{"formula": "zinc-blende CdTe", "case": "-0.8% uniaxial strain along [001]", "xc": "PW91", "remark": "without LO-TO splitting", "highest zone-center phonon [cm⁻¹]": 144, "observed": "unstrained CdTe (F-43m): highest zone-centre phonon = 141 cm⁻¹ (Raman scattering)"}
{"formula": "In₆Se₇", "sg": "P2₁/m, no. 11", "xc": "PBEsol", "volume [Å³ per atom]": 25, "observed": "In6Se7 (P21): volume = 25.55 Å³/atom (diffraction)"}